α-Li3V2(PO4)3: theory against experiment

Volume. Calculations give 11.18 Å³/atom with r2SCAN+U. Measurements give 11.12 Å³/atom (diffraction).